We ran PBEsol on CsNa2Bi (Fm-3m) and found that its mean atomic volume is 33.5 Å^3/atom.

When Al<sub>3</sub>NiTi<sub>2</sub> (P6<sub>3</sub>/mmc) is calculated with PBEsol, the mean atomic volume is 14.6 Å^3/atom.

We ran r2SCAN+SOC on Al<sub>4</sub>Pt<sub>2</sub>Co (R-3m) and found that its mean atomic volume is 14.5 Å^3/atom.

When Pt<sub>2</sub>Te<sub>3</sub> (C2/m) is calculated with PET-OMat-S (machine-learned potential), the mean atomic volume is 25.2 Å^3/atom. Measurements on Pt2Te3 (R-3m) find a volume of 23.54 Å³/atom (diffraction).